LAK predicts that orthorhombic BaZn2As2 (geometry optimized with r2SCAN) has a calculated band gap of 0.70 eV. Experiment gives BaZn2As2 (tetragonal ThCr2Si2-type (beta), I4/mmm) a band gap of 0.23 eV (ceramic, four-probe dc conductivity).